Simulation summary

When AlN$_{8}$ScY$_{6}$ in C2/m, #12 is calculated with B3LYP+D3(BJ), the calculated band gap is 1.64 eV.

We ran WC on Hf$_{2}$O$_{8}$TiZr in P2/m, #10 (uniaxial strain ∥ [001]: +1.5%, transverse dimensions constant) and found that its calculated band gap is 2.24 eV.

When AlInPSb in P3m1, #156 is calculated with GGA-PBEsol (remark: doubtful: the gap is so narrow that the bands may be crossed or inverted), the calculated band gap is 0.04 eV.

When ZrSiO$_{4}$ (zirconium orthosilicate) in Cmc2$_{1}$, #36 is calculated with HSE06@PBE, the calculated band gap is 6.49 eV. As measured, ZrSiO4 (I41/amd) has a band gap of 7.1 eV (estimate from synchrotron-excited luminescence spectra).